Computed values

Compound & Space group & expt. & Functional & Remark & Result \\
\hline
chalcopyrite ZnSiAs2 & I-42d & - & G₀W₀@r²SCAN, before the exciton & - & calculated G0W0 band gap without excitonic effects 1.93 eV \\
Nd-Pd-Ag compound NdPd₂Ag₃ & Imm2, no. 44 & - & DFT (r2SCAN) & 4f moments left out & net spin moment 0.00 μB per atom \\
Ni₄GeSi₃ & P2₁/m, no. 11 & - & DFT (r2SCAN) & - & rms electron velocity at the Fermi level 7.06 10⁵ m/s; plasma frequency along the a axis 5.59 eV; b-axis plasma frequency 5.38 eV; plasma frequency ωp along c 4.65 eV \\
cadmium aluminum oxide (CdAl₁₂O₁₉) & P6₃/mmc, no. 194 & - & DD-r²SCANH with spin-orbit coupling & - & calculated VBM–CBM gap 5.48 eV \\
cesium niobium fluoride (Cs₂NbF₆) & P3̄m1, no. 164 & - & hybrid DFT (HSE06) & - & calculated Eg (direct) 2.42 eV \\
rubidium thorium fluoride (Rb₃ThF₇) & Cm, no. 8 & - & DFT (r2SCAN) & - & calculated density 4.25 g cm⁻³; decomposition energy (negative if stable) 26 meV atom⁻¹; atomization energy per atom 4.96 eV atom⁻¹ \\
AgGaGe2Se6 & Cc & - & AMSET without the carriers' screening of phonons (r²SCAN's bands fitted to HSE06's, with spin-orbit coupling) & - & polar optical phonon (POP) fraction of intrinsic electron scattering at 600 K 93 %; AMSET peak σS² along the most favourable axis divided by σS² along the least favourable axis at equal n-type doping and 600 K 2.1; maximum n-type power factor along the best axis at 600 K (AMSET) 8.9 μW/(cm K²); electrical conductivity at an electron concentration of 10¹⁹ cm⁻³ and 600 K (AMSET) 9 S/cm; AMSET carrier mobility at an n-type doping level of 10¹⁹ cm⁻³ and T = 600 K 6 cm²/(V s) \\
BaZrSi₃O₉ & P6̄c2, no. 188 & - & Boltzmann equation in r²SCAN & - & off-diagonal fraction κOD/κL at room temperature (BTE, r2SCAN) 15.00 %; max-to-min anisotropy ratio of the phonon thermal conductivity at room temperature from r²SCAN BTE calculations 1.52; minimum over directions of the lattice thermal conductivity κl at room temperature from r2SCAN Boltzmann transport 2.25 W/(m·K); mode-averaged phonon linewidth normalized by frequency at room temperature with the r2SCAN meta-GGA 1.9 %; directionally averaged lattice thermal conductivity κL at room temperature from the r2SCAN phonon BTE 2.64 W/(m·K) \\
Sn₇SiO₁₆ & Immm, no. 71 & - & DFT (r2SCAN) & - & net spin moment 0.00 μB per atom \\
BaBS₃(121̄) surface & P2₁/c, no. 14 & - & DFT (r2SCAN) & - & E_surf 0.42 J m-2 \\
Mg₂Zn₃SeS₄ & I4̄m2, no. 119 & - & Boltzmann equation in r²SCAN & - & off-diagonal fraction κOD/κL at room temperature (BTE, r2SCAN) 1.56 %; max-to-min anisotropy ratio of the phonon thermal conductivity at room temperature from r²SCAN BTE calculations 1.83; minimum over directions of the lattice thermal conductivity κl at room temperature from r2SCAN Boltzmann transport 8.64 W/(m·K); mean relative phonon linewidth at room temperature (BTE, r2SCAN) 1.32 %; isotropic average of the lattice thermal conductivity at room temperature at the r2SCAN level 13.4 W/(m·K) \\
barium zinc arsenide (Ba₂ZnAs₂) & Ibam, no. 72 & - & ensemble Monte Carlo (on r²SCAN's valleys corrected by HSE06) & - & drop in electron drift velocity from its peak to its value at twice the peak field 24 %; electron peak velocity v_peak 0.47 10⁷ cm/s; E-field to attain 90% of max. electron velocity 99 kV/cm; electron drift mobility in the field direction from Monte Carlo simulation 51 cm²/(V s); electric field at peak electron drift velocity 140 kV/cm; average electron energy at 100 kV/cm 0.121 eV \\
pyrochlore Gd₂Ru₂O₇(211) surface & - & - & DFT (r2SCAN) & may be polar & E_surf 1.67 J m-2 \\
Cd₃PI₃ & Pm, no. 6 & - & r²SCANh & - & volume per atom 36.6 Å^3/atom \\
hexagonal ZrPt₃ & - & ZrPt3 (Pm-3m): volume 15.88 Å³/atom (diffraction) & DFT (r2SCAN) & - & volume per atom 16.3 Å^3/atom \\
RbZnTiOF₅ & Imma, no. 74 & - & hybrid DFT (HSE06) & - & net spin moment 0.00 μB per atom \\